Simulation summary

LaPrZn6Si4 in P6/mmm | PET-OMat-S (machine-learned potential) | Voigt–Reuss–Hill shear modulus 29.07 GPa | E_VRH 77.45 GPa | elastic constant C11 115.5 GPa | elastic constant C12 54.32 GPa | elastic constant C13 53.41 GPa | elastic constant C33 141.2 GPa
TiPN3 in Amm2 | PET-OMat-S (machine-learned potential) | Voigt–Reuss–Hill shear modulus 73.59 GPa | E_VRH 193.8 GPa | Poisson's ratio (Hill) 0.317 | longitudinal wave velocity of the polycrystalline aggregate 9.433 km s⁻¹ | transverse acoustic velocity vT in polycrystalline form 4.882 km s⁻¹ | Debye temperature derived from elastic moduli 692.0 K
Cd2Hg3ZnSe3Te3 in Cm, monoclinic | Stillinger-Weber (force field) | Voigt–Reuss–Hill shear modulus 20.63 GPa | E_VRH 54.45 GPa | highest zone-center phonon frequency of the computed cell 283.6 cm-1 | mixing enthalpy with respect to Cm Cd5ZnSe3Te3 and Cm Hg5ZnSe3Te3 -4.219 meV/atom | Poisson's ratio (Hill) 0.320 | longitudinal wave velocity of the polycrystalline aggregate 3.330 km s⁻¹
Zn6Se2STe3 in P31m, trigonal | PET-MAD-S 1.6 (machine-learned potential) | Voigt–Reuss–Hill shear modulus 26.46 GPa | E_VRH 68.32 GPa | highest zone-center phonon frequency of the computed cell 289.3 cm-1 | mixing enthalpy with respect to P3m1 Zn2SeTe and P3m1 Zn2STe -1.023 meV/atom
TiMoN in Imma | SevenNet-l3i5 (machine-learned potential) | Voigt–Reuss–Hill shear modulus 88.66 GPa | E_VRH 235.5 GPa | Poisson's ratio (Hill) 0.328 | longitudinal wave velocity of the polycrystalline aggregate 6.941 km s⁻¹ | transverse acoustic velocity vT in polycrystalline form 3.511 km s⁻¹ | Debye temperature derived from elastic moduli 509.8 K
Cs2Pb2BrCl5 in I4/mmm, tetragonal | PET-OMAD-S+D3(BJ) (machine-learned potential) | Voigt–Reuss–Hill shear modulus 9.82 GPa | E_VRH 26.18 GPa | highest zone-center phonon frequency of the computed cell 272.7 cm-1
Ag2InGaTe4 in I-4 | SevenNet-l3i5 (machine-learned potential) | Voigt–Reuss–Hill shear modulus 12.26 GPa | E_VRH 33.06 GPa | mixing enthalpy with respect to I-42d AgInTe2 and I-42d AgGaTe2 1.228 meV/atom | Poisson's ratio (Hill) 0.348 | longitudinal wave velocity of the polycrystalline aggregate 3.053 km s⁻¹ | transverse acoustic velocity vT in polycrystalline form 1.472 km s⁻¹
Sc4AlN5 in C2/m, monoclinic | PET-OMAD-S (machine-learned potential) | Voigt–Reuss–Hill shear modulus 156.3 GPa | E_VRH 375.3 GPa | Poisson's ratio (Hill) 0.200 | longitudinal wave velocity of the polycrystalline aggregate 9.810 km s⁻¹ | transverse acoustic velocity vT in polycrystalline form 6.005 km s⁻¹ | Debye temperature derived from elastic moduli 898.5 K
SnSiGe2 in Cm | PET-OMAD-S (machine-learned potential) | Voigt–Reuss–Hill shear modulus 32.91 GPa | E_VRH 83.58 GPa | mixing enthalpy with respect to P63mc SiGe and P63mc SnGe 13.77 meV/atom | Poisson's ratio (Hill) 0.270 | empirically estimated Vickers hardness 4.969 GPa | longitudinal wave velocity of the polycrystalline aggregate 4.595 km s⁻¹
zinc metasilicate ilmenite | rigid-ion Morse (force field) | Voigt–Reuss–Hill shear modulus 80.88 GPa | E_VRH 213.7 GPa | elastic constant C11 378.4 GPa | elastic constant C12 165.9 GPa | elastic constant C13 83.43 GPa | elastic constant C33 376.5 GPa
A15 Nb3Si in Pm-3n, cubic | DFT (PBEsol) | Voigt–Reuss–Hill shear modulus 89.67 GPa | E_VRH 233.4 GPa | elastic constant C11 348.3 GPa | elastic constant C12 119.9 GPa | elastic constant C44 76.24 GPa | Poisson's ratio (Hill) 0.301
Ti4Ni3PtSi4 in P-43m, cubic | PET-OMat-S (machine-learned potential) | Voigt–Reuss–Hill shear modulus 87.66 GPa | E_VRH 221.5 GPa | highest zone-center phonon frequency of the computed cell 396.7 cm-1 | mixing enthalpy with respect to F-43m TiNiSi and F-43m TiPtSi 9.813 meV/atom | Poisson's ratio (Hill) 0.264 | longitudinal wave velocity of the polycrystalline aggregate 6.652 km s⁻¹
Y2PBr2Cl in P4/mmm, tetragonal | MACE-MPA-0 (machine-learned potential) | Voigt–Reuss–Hill shear modulus 25.65 GPa | E_VRH 65.47 GPa | elastic constant C11 109.5 GPa | elastic constant C12 30.74 GPa | elastic constant C13 -0.31 GPa | elastic constant C33 160.1 GPa
Mo3FeCo2B3 in Amm2, orthorhombic | MACE-MPA-0 (machine-learned potential) | Voigt–Reuss–Hill shear modulus 125.3 GPa | E_VRH 331.4 GPa | highest zone-center phonon frequency of the computed cell 521.5 cm-1 | mixing enthalpy with respect to P-62m MoFeB and P-62m MoCoB -6.019 meV/atom | Poisson's ratio (Hill) 0.323 | longitudinal wave velocity of the polycrystalline aggregate 7.310 km s⁻¹
LaAc in P4/mmm | PET-OMat-S (machine-learned potential) | Voigt–Reuss–Hill shear modulus 9.98 GPa | E_VRH 26.19 GPa | Poisson's ratio (Hill) 0.312 | longitudinal wave velocity of the polycrystalline aggregate 2.220 km s⁻¹ | transverse acoustic velocity vT in polycrystalline form 1.159 km s⁻¹ | Debye temperature derived from elastic moduli 112.0 K
matlockite-type BaFCl in P4/nmm | PET-MAD-S 1.6 (machine-learned potential) | Voigt–Reuss–Hill shear modulus 19.81 GPa | E_VRH 51.81 GPa | elastic constant C11 76.56 GPa | elastic constant C12 23.13 GPa | elastic constant C13 36.32 GPa | elastic constant C33 59.48 GPa; vs experimental value: C11 = 71.9 GPa (sound velocities), C12 = 28.2 GPa (sound velocities), C13 = 31.9 GPa (sound velocities), C33 = 65.6 GPa (sound velocities)
InAlPAs in Pmm2, orthorhombic | DFT (LDA) | Voigt–Reuss–Hill shear modulus 37.28 GPa | E_VRH 95.56 GPa | Poisson's ratio (Hill) 0.282 | longitudinal wave velocity of the polycrystalline aggregate 5.294 km s⁻¹ | transverse acoustic velocity vT in polycrystalline form 2.918 km s⁻¹ | Debye temperature derived from elastic moduli 338.1 K
MoTa2VO8 in Cm | SevenNet-0 (machine-learned potential) | Voigt–Reuss–Hill shear modulus 36.50 GPa | E_VRH 100.6 GPa | highest zone-center phonon frequency of the computed cell 743.5 cm-1 | Poisson's ratio (Hill) 0.378 | longitudinal wave velocity of the polycrystalline aggregate 5.421 km s⁻¹ | transverse acoustic velocity vT in polycrystalline form 2.400 km s⁻¹
half-Heusler ScPdSb | DFT (PBEsol) | Voigt–Reuss–Hill shear modulus 51.06 GPa | E_VRH 132.9 GPa | elastic constant C11 164.3 GPa | elastic constant C12 84.82 GPa | elastic constant C44 60.36 GPa | Poisson's ratio (Hill) 0.301
Hg2ZnCdTe4 in I-42m | Stillinger-Weber (force field) | Voigt–Reuss–Hill shear modulus 17.16 GPa | E_VRH 45.65 GPa | highest zone-center phonon frequency of the computed cell 250.7 cm-1 | mixing enthalpy with respect to P-4m2 HgZnTe2 and P-4m2 HgCdTe2 0.675 meV/atom | Poisson's ratio (Hill) 0.331 | longitudinal wave velocity of the polycrystalline aggregate 3.114 km s⁻¹
Pb4Si4C5Ge3 in Pm, monoclinic | MACE-MPA-0 (machine-learned potential) | Voigt–Reuss–Hill shear modulus 23.71 GPa | E_VRH 63.24 GPa | highest zone-center phonon frequency of the computed cell 602.9 cm-1 | Poisson's ratio (Hill) 0.333 | longitudinal wave velocity of the polycrystalline aggregate 3.711 km s⁻¹ | transverse acoustic velocity vT in polycrystalline form 1.855 km s⁻¹
Mg2AsI in R3m, rhombohedral | DFT (PBEsol) | Voigt–Reuss–Hill shear modulus 9.32 GPa | E_VRH 24.81 GPa | elastic constant C11 56.88 GPa | elastic constant C12 31.64 GPa | elastic constant C13 9.70 GPa
Sc3Cu2AuSi3 in Amm2, orthorhombic | PET-OMAD-S (machine-learned potential) | Voigt–Reuss–Hill shear modulus 74.93 GPa | E_VRH 185.0 GPa | highest zone-center phonon frequency of the computed cell 359.0 cm-1 | mixing enthalpy with respect to P31m ScCuSi and P31m ScAuSi -7.266 meV/atom | Poisson's ratio (Hill) 0.235 | longitudinal wave velocity of the polycrystalline aggregate 5.815 km s⁻¹
TaNbTe8 in P422 | DFT (PBE) | Voigt–Reuss–Hill shear modulus 20.21 GPa | E_VRH 50.29 GPa | highest zone-center phonon frequency of the computed cell 211.4 cm-1 | mixing enthalpy with respect to P4/mcc NbTe4 and P4/mcc TaTe4 -0.848 meV/atom | Poisson's ratio (Hill) 0.244 | longitudinal wave velocity of the polycrystalline aggregate 2.907 km s⁻¹